Computed values

1. Sn<sub>2</sub>LaKO<sub>6</sub> (P4/mmm, #123): DFT-r2SCAN bulk modulus K 168 GPa
2. Hf2SnO6 (P-3m1): DFT-PBE enthalpy of formation -2.8 eV atom⁻¹
3. ordered WSe<sub>0.5</sub>Te<sub>1.5</sub> (P3m1, #156), -4.5% uniaxial strain along [1-100]: rev-vdW-DF2 computed E<sub>g</sub>^dir 1.050 eV
4. manganese silicon nitride (Pna2<sub>1</sub>, #33): DFT-PBEsol electron effective mass m* 3.47 m0
5. PVO<sub>4</sub> (Cmmm, #65), +2.4% biaxial strain in the (001) plane: DFT-PBEsol mean density of states in a window of roughly ±0.4 eV centred on E<sub>F</sub> 0.384 states/eV per atom, highest spin moment of any atom 1.029 μB, E(ε) − E(0) 15.66 meV/atom, average in-plane stress (tensile positive) 11.48 GPa; vs experimental value: PVO4 (Cmcm): ordered moment = 0.8 μB (for V, at 2 K, by neutron diffraction, on a powder)
6. Sc<sub>2</sub>AsPO<sub>8</sub> (I-4m2, #119), +1.5% biaxial strain in the (001) plane, other dimensions held: DFT-r2SCAN average nearest-neighbor distance 1.716 Å, minimum first-shell distance around Sc 2.156 Å, longest Sc bond length in the first coordination shell 2.331 Å
7. ordered Ge<sub>0.25</sub>Si<sub>0.75</sub>O<sub>2</sub> (P2/m, #10), +1% uniaxial strain along [100]: PET-MAD-S 1.6 (machine-learned potential) atomic volume 8 Å³ per atom
8. Cs3CuF5 (P4/mbm), +3% uniaxial strain along [110]: DFT-r2SCAN highest spin moment of any atom 0.707 μB, E(ε) − E(0) 1.470 meV/atom, longitudinal stress in uniaxial tension (+) or compression (−) 0.893 GPa
9. Bi<sub>2</sub>Te<sub>2</sub>Se (R-3m, #166): PBE+D3(BJ) (remark: doubtful: the gap is so narrow that the bands may be crossed or inverted) computed electronic band gap 0.0 eV; vs experimental value: band gap = 0.3 eV (kawazulite, rhombohedral tetradymite-type, single crystal, 295 K, infrared reflectance with Kramers-Kronig analysis)
10. ordered TiSi<sub>0.5</sub>Ge<sub>0.5</sub> (Pmmm, #47), -2.4% biaxial strain in the (100) plane: DFT-PBE longest Si bond length in the first coordination shell 2.868 Å, strain along the (100) plane normal 2.319 %
11. PdCo<sub>3</sub>Si<sub>4</sub> (R3, #146), on the lattice of Co3NiSi4: DFT-PBEsol average nearest-neighbor distance 2.294 Å, ⟨d<sub>NN</sub>⟩ (Pd site, 13-fold coordination) 2.541 Å
12. ZrAl<sub>2</sub>SrO<sub>6</sub> (P4/mmm, #123), at 4 GPa: r2SCAN+D3(BJ) m<sub>h</sub>* (harmonic average over directions) 0.805 m0